{"formula": "orthorhombic ordered Ga0.4In0.6As0.6Sb0.4", "sg": "Imm2", "xc": "r2SCAN", "volume [Å³/atom]": 28.6}
{"formula": "triclinic ZnScGaSe3Te", "sg": "P1", "xc": "PBEsol", "volume [Å³/atom]": 27.1}
{"formula": "Pt7Ag", "sg": "Fm-3m", "xc": "r2SCAN", "volume [Å³/atom]": 15.4}
{"formula": "cubic Ca4Po3Te", "sg": "Pm-3m", "xc": "r2SCAN", "volume [Å³/atom]": 34.3}
{"formula": "LaGa2Al2", "sg": "I4/mmm", "xc": "r2SCAN", "volume [Å³/atom]": 20.3}
{"formula": "Ir3In2Al", "sg": "P4/mmm", "case": "+2.4% biaxial strain in the (001) plane", "xc": "PBEsol", "volume [Å³/atom]": 15.8}
{"formula": "trigonal ordered AuGaS1.5Se0.5", "sg": "P3m1", "case": "external pressure of 3 GPa", "xc": "HSE06+D3(BJ)", "volume [Å³/atom]": 21.6}
{"formula": "tetragonal CuTl3P2Te2", "sg": "P-4m2", "xc": "MS2", "volume [Å³/atom]": 29.0}
{"formula": "rhombohedral ordered Mg0.4Cd0.2Zn0.4Se", "sg": "R3m", "case": "biaxial ε∥ = +0.5%, (0001) plane", "xc": "PBEsol", "volume [Å³/atom]": 25.1}
{"formula": "rhombohedral ordered MgAl0.5In1.5Se4", "sg": "R-3m", "xc": "PBEsol", "volume [Å³/atom]": 24.8}
{"formula": "Ir2Cu3", "sg": "C2/m", "xc": "HSE06", "volume [Å³/atom]": 13.0}
{"formula": "rhombohedral ordered In0.4Al0.6As0.6P0.4", "sg": "R3m", "case": "biaxial ε∥ = -0.5%, (0001) plane", "xc": "SevenNet-l3i5 (machine-learned potential)", "volume [Å³/atom]": 24.6}
{"formula": "orthorhombic calcium gallium aluminum sulfide (CaGaAlS4)", "sg": "Cmcm", "xc": "PET-OMat-S (machine-learned potential)", "volume [Å³/atom]": 23.3}
{"formula": "monoclinic Cu2HgTiSSe3", "sg": "Cm", "xc": "PET-MAD-S 1.6 (machine-learned potential)", "volume [Å³/atom]": 22.6}
{"formula": "Rb3Na2I5", "sg": "Immm", "xc": "MACE-MPA-0 (machine-learned potential)", "volume [Å³/atom]": 43.4}
{"formula": "tetragonal cesium platinum hydride (Cs2PtH2)", "sg": "I4/mmm", "xc": "LDA", "volume [Å³/atom]": 23.3}
{"formula": "tetragonal ordered HgS0.4Te0.6", "sg": "I-4m2", "xc": "WC", "volume [Å³/atom]": 29.8}
{"formula": "KPN2", "sg": "Fd-3m", "xc": "MACE-MPA-0 (machine-learned potential)", "volume [Å³/atom]": 13.2}
{"formula": "YZrSb", "sg": "I4/mmm", "xc": "r2SCAN", "volume [Å³/atom]": 25.4}
{"formula": "tetragonal indium bismuth antimonide (In4BiSb3)", "sg": "I4mm", "case": "external pressure of 1 GPa", "xc": "HSE06", "volume [Å³/atom]": 28.5}
{"formula": "hcp iron", "sg": "P6_3/mmc", "case": "biaxial ε∥ = -0.75%, (11-20) plane", "experiment": "unstrained Fe (Im-3m): volume = 11.78 Å³/atom (298 K, diffraction)", "xc": "HSE06", "volume [Å³/atom]": 9.5}
{"formula": "monoclinic sodium silver iron bromide (NaAgFeBr4)", "sg": "P2/m", "xc": "HSE06", "volume [Å³/atom]": 28.3}
{"formula": "C11b FeAl2", "xc": "LDA", "volume [Å³/atom]": 12.2}
{"formula": "Al4N2PAs", "sg": "I-42m", "xc": "r2SCAN", "volume [Å³/atom]": 15.2}